Task: estimate the HSE06 result for CuIn4AlTe8 (P-42m).
Answer: lattice constant a 6.257 Å, lattice constant c 12.29 Å, density 5.419 g/cm³ and mean distance to the nearest neighbour 2.671 Å

Task: estimate the PBEsol result for B2 ScAl (Pm-3m).
Answer: lattice constant a 3.346 Å, density 3.188 g/cm³, mean distance to the nearest neighbour 2.898 Å and mean distance from Sc to its 8 nearest neighbours 2.898 Å
Experiment gives it a = 3.388 Å.

Q: What does HSE06 give for zinc cyanamide (ZnCN2) (I-42d) (at 2 GPa)?
A: The lattice constant a is 8.768 Å, the lattice constant c is 5.409 Å, the density is 3.367 g/cm³, the mean distance to the nearest neighbour is 1.407 Å, the shortest distance from Zn to its first shell of neighbours is 1.977 Å and the longest distance from Zn to its first shell of neighbours is 2.028 Å.
Measurements on ZnCN2 (I-42d) at ambient pressure find a = 8.805, c = 5.433 Å (293 K, diffraction).

Q: What does r²SCAN give for Ca2ThS4 (Cmmm) (uniaxially strained by -3% along [001])?
A: The lattice constant a is 8.112 Å, the lattice constant b is 11.66 Å, the lattice constant c is 4.016 Å, the density is 3.851 g/cm³, the mean distance to the nearest neighbour is 2.799 Å and the shortest distance from Th to its first shell of neighbours is 2.768 Å.

Task: estimate the r²SCAN result for Zr2Sb (I4/mmm).
Answer: lattice constant a 4.140 Å, lattice constant c 15.89 Å, density 7.421 g/cm³, mean distance to the nearest neighbour 2.933 Å and mean distance from Zr to its 5 nearest neighbours 2.962 Å

Q: What does HSE06 give for CdZn4S3Te2 (R3m) (at 1 GPa)?
A: The lattice constant a is 4.083 Å, the lattice constant c is 50.18 Å, the density is 4.987 g/cm³, the mean distance to the nearest neighbour is 2.410 Å, the shortest distance from Te to its first shell of neighbours is 2.576 Å and the longest distance from Te to its first shell of neighbours is 2.800 Å.

Task: estimate the r²SCAN result for rhombohedral perovskite lanthanum gallate (uniaxially strained by -2% along [0001]).
Answer: lattice constant a 5.566 Å, lattice constant c 13.09 Å, density 7.281 g/cm³, mean distance to the nearest neighbour 2.065 Å, shortest distance from Ga to its first shell of neighbours 1.975 Å and longest distance from Ga to its first shell of neighbours 1.975 Å
As measured, unstrained LaGaO3 (high-temperature, LaAlO3 type, R-3c) has a = 5.579, c = 13.54 Å (high-temperature phase, hexagonal axes). As measured, unstrained LaGaO3 (perovskite, Pnma) has a density of 7.208 g/cm³ (from unit-cell volume).

Q: What does r²SCAN give for indium niobate (InNbO4) (Pnc2) ((001) biaxial strain, ε = +1.2%)?
A: The lattice constant a is 5.262 Å, the lattice constant b is 4.889 Å, the lattice constant c is 5.735 Å, the density is 6.116 g/cm³, the mean distance to the nearest neighbour is 1.948 Å and the shortest distance from O to its first shell of neighbours is 1.879 Å.

Q: What does r²SCAN+D3(BJ) give for InGa3TeSe3 (Cm)?
A: The lattice constant a is 16.92 Å, the lattice constant b is 3.888 Å, the lattice constant c is 6.742 Å, the density is 5.201 g/cm³, the mean distance to the nearest neighbour is 2.508 Å and the β of the conventional cell is 97.69 °.

Q: What does HSE06 give for LaZrN2I (P21/m) (at 2 GPa)?
A: The lattice constant a is 7.496 Å, the lattice constant b is 4.249 Å, the lattice constant c is 7.775 Å, the density is 5.620 g/cm³, the mean distance to the nearest neighbour is 2.301 Å and the mean distance from the Zr site to its 4 nearest neighbours is 2.104 Å.

Task: estimate the r²SCAN result for ordered Mg0.4Zn0.6O (I-4m2) ((001) biaxial strain, ε = -2%).
Answer: lattice constant a 3.164 Å, lattice constant c 23.38 Å, density 4.608 g/cm³, mean distance to the nearest neighbour 1.963 Å, shortest distance from Zn to its first shell of neighbours 1.970 Å and longest distance from Zn to its first shell of neighbours 1.975 Å

Q: What does r²SCAN+rVV10 give for Pb2TeI2 (R-3m)?
A: The lattice constant a is 4.573 Å, the lattice constant c is 32.37 Å, the density is 6.765 g/cm³ and the mean distance to the nearest neighbour is 3.240 Å.

Task: estimate the PBEsol result for NiAuIn (Imma).
Answer: lattice constant a 5.513 Å, lattice constant b 6.576 Å, lattice constant c 5.947 Å, density 11.41 g/cm³ and mean distance to the nearest neighbour 2.610 Å

Task: estimate the r²SCAN result for ScAl2N3 (P3m1) (at 12 GPa).
Answer: lattice constant a 3.129 Å, lattice constant c 7.832 Å, density 3.525 g/cm³, mean distance to the nearest neighbour 1.887 Å, shortest distance from N to its first shell of neighbours 1.851 Å and longest distance from N to its first shell of neighbours 2.102 Å

Q: What does r²SCAN give for Mg2InSbO6 (R3)?
A: The lattice constant a is 5.248 Å, the lattice constant c is 14.10 Å, the density is 5.647 g/cm³ and the mean distance to the nearest neighbour is 2.015 Å.
As measured, Mg2InSbO6 (rhombohedral Mg3TeO6 type, R-3) has a density of 5.43 g/cm³ (X-ray density).

Task: estimate the r²SCAN result for Ta2WCu (Fm-3m).
Answer: lattice constant a 6.361 Å, density 15.72 g/cm³ and mean distance to the nearest neighbour 2.755 Å